BeP2O6 (P21/c): calculated and measured properties

### Volume
| source | value | notes |
|---|---|---|
| r2SCAN | 11.6 Å³/atom | calculated |
| measured | 11.51 Å³/atom | diffraction |